First-principles data

Crystal	Symmetry	Case	Method	Remark	Result	measured
orthorhombic SiP	-	-	AM05	it relaxed far from the starting structure	computed least direct gap 1.81 eV	band gap = 1.71 eV
Heusler Co$_{2}$FeSi	-	-	BEEF-vdW	-	spin moment of Co 1.43 μB; spin moment of Fe 2.88 μB	ordered moment = 1.2 μB (L2_1 full Heusler, for Co, 300 K, XMCD at L2), ordered moment = 2.6 μB (L2_1 full Heusler, for Fe, 300 K, XMCD at L2)
demicheleite-(I) (BiSI)	#62	structure from r2SCAN with the rVV10 vdW correction	QSGW	-	computed band gap 3.00 eV	optical gap = 1.58 eV (light polarised E perpendicular to c)
CaZn2	Imma	-	HSE06+D3	-	energy of formation -0.26 eV/atom	formation enthalpy = -22.5 kcal/mol (298 K)
triclinic CuWO4	P-1	-	rVV10	-	energy of formation -1.78 eV/atom	formation enthalpy = -1.9088 eV/atom (298 K)
Pb3(B3O7)(NO3)	Pnma	-	DFT-PBEsol	-	energy of formation -1.66 eV/atom	-
defect chalcopyrite HgIn2Te4	I-4	-	optB88-vdW	-	volume 36.2 Å³/atom	volume = 33.81 Å³/atom (diffraction)
BaHo$_{2}$CuO$_{5}$	#62	-	RPBE	-	volume 14.3 Å³/atom	volume = 13.67 Å³/atom (diffraction)